{"compound": "FrLuS₂(112̄0) surface", "space_group": "R3̄m", "system": "7.9 Å thick", "method": "r2SCAN+SOC", "calculated smallest direct gap [eV]": 2.746}
{"compound": "TlHfS₂F(010) surface", "space_group": "P2₁/m", "system": "3.6 Å thick", "method": "HLE16", "calculated smallest direct gap [eV]": 2.289}
{"compound": "Rb₂ZrCl₄Br₂(010) surface", "space_group": "C2/m", "system": "10.9 Å thick", "method": "hybrid DFT (HSE06)", "calculated smallest direct gap [eV]": 4.528, "observed": "bulk Rb2ZrCl4Br2 (alloy, Fm-3m): optical gap 3.78 eV (optical band gap)"}
{"compound": "RbInPo(110) surface", "space_group": "Cmcm", "system": "8.9 Å thick", "method": "hybrid DFT (HSE06)", "calculated smallest direct gap [eV]": 0.703}
{"compound": "HBiSe₂O₆", "space_group": "Cmc2₁", "method": "HSE06+D3(BJ)", "calculated smallest direct gap [eV]": 5.015}
{"compound": "strontium monotelluride", "space_group": "P6₃/mmc", "method": "evGW0@PBEsol", "calculated smallest direct gap [eV]": 3.354, "observed": "SrTe (Fm-3m): smallest direct gap 3.6 eV (optical spectroscopy)"}
{"compound": "KCdAs", "space_group": "P4/nmm", "system": "(100) surface, 4.5 Å film", "method": "TASK", "calculated smallest direct gap [eV]": 1.458}
{"compound": "Cd₅SSe₄", "space_group": "I4̄m2", "method": "DFT (r2SCAN)", "calculated smallest direct gap [eV]": 1.105}
{"compound": "Mo2SSe2Te", "space_group": "Cm", "method": "DFT (PBEsol)", "calculated smallest direct gap [eV]": 1.199}
{"compound": "ZrPt2Se5Te", "space_group": "Cm", "system": "sheet, 2 layers", "method": "HSEsol", "calculated smallest direct gap [eV]": 1.218}
{"compound": "niobium(III) nitride(110) surface", "space_group": "I4₁md", "system": "7.1 Å thick", "method": "LAK", "calculated smallest direct gap [eV]": 0.216}
{"compound": "FrGaS2", "space_group": "C2/c", "system": "(100) surface, 10.3 Å film", "method": "hybrid DFT (HSE06)", "calculated smallest direct gap [eV]": 3.364}
{"compound": "rutile HfO2", "space_group": "P42/mnm", "system": "(001) surface, 8.0 Å film", "method": "HSE06@PBE", "calculated smallest direct gap [eV]": 4.821, "observed": "bulk HfO2 (phase not stated): smallest direct gap 5.9 eV"}
{"compound": "barium calcium tungsten oxide", "space_group": "C2/m", "method": "DFT (PBEsol)", "calculated smallest direct gap [eV]": 2.925, "observed": "Ba2CaWO6 (I4/m): optical gap 3.6 eV (at room temperature, from the onset of optical absorption)"}
{"compound": "CuGa₂AsSe₂", "space_group": "Cmc2₁", "method": "HSEsol", "calculated smallest direct gap [eV]": 0.829}
{"compound": "In5P2As2Sb", "space_group": "Cm", "system": "(010) surface, 6.5 Å film", "method": "PBEsol+D3", "calculated smallest direct gap [eV]": 0.867}
{"compound": "bismuth oxysulphide(100) surface", "space_group": "Pnnm", "system": "5.7 Å thick", "method": "DFT (LDA)", "calculated smallest direct gap [eV]": 1.438}
{"compound": "KCl₂(010) surface", "space_group": "C2/m", "system": "8.6 Å thick", "method": "hybrid DFT (HSE06)", "calculated smallest direct gap [eV]": 3.580}
{"compound": "sodium metagallate", "system": "(010)-oriented slab, ~7 Å thick, outermost Na replaced by K", "method": "HISS", "calculated smallest direct gap [eV]": 4.838}
{"compound": "BiSe2", "space_group": "C2/m", "method": "HSEsol+SOC", "calculated smallest direct gap [eV]": 0.870}
{"compound": "Ge₂STe(110) surface", "space_group": "P2₁/m", "system": "16.4 Å thick", "method": "hybrid DFT (HSE06)", "calculated smallest direct gap [eV]": 1.048}
{"compound": "ZrTeSe₄", "space_group": "P2/m", "method": "HSE06+D3", "calculated smallest direct gap [eV]": 1.262}
{"compound": "Na₅BrI₄", "space_group": "I4/mmm", "method": "HISS+SOC", "calculated smallest direct gap [eV]": 4.697}
{"compound": "SrCa₂O₃(101̄0) surface", "space_group": "P3̄m1", "system": "12.0 Å thick", "method": "sX-LDA", "calculated smallest direct gap [eV]": 1.446}
{"compound": "Mg₂HgZnS₄", "space_group": "P3m1", "method": "DFT (r2SCAN)", "calculated smallest direct gap [eV]": 1.570}
{"compound": "indium tribromide", "space_group": "C2/m", "system": "ultrathin sheet, 1-layer slab", "method": "GW (G0W0 from PBEsol)", "calculated smallest direct gap [eV]": 5.551}
{"compound": "zinc telluride(112̄0) surface", "space_group": "P6₄22", "system": "11.4 Å thick", "method": "mBEEF", "calculated smallest direct gap [eV]": 0.816, "observed": "bulk ZnTe (F-43m): band gap 2.26 eV"}
{"compound": "low-temperature orthorhombic sodium cyanide(001) surface", "space_group": "Pmmn", "system": "9.7 Å thick", "method": "HISS", "calculated smallest direct gap [eV]": 6.998}
{"compound": "RbK₅P₂(112̄0) surface", "space_group": "P3m1", "system": "11.3 Å thick", "method": "vdW-DF-cx", "calculated smallest direct gap [eV]": 0.221}
{"compound": "SrPdF₆(112̄0) surface", "space_group": "R3̄m", "system": "14.5 Å thick", "method": "r2SCAN+rVV10", "calculated smallest direct gap [eV]": 2.284}
{"compound": "InGaSTe", "space_group": "R3m", "system": "sheet, 1 layer", "method": "rVV10", "calculated smallest direct gap [eV]": 1.284}
{"compound": "Li2BaAs2", "space_group": "I4/mmm", "method": "hybrid DFT (HSE06)", "calculated smallest direct gap [eV]": 1.056}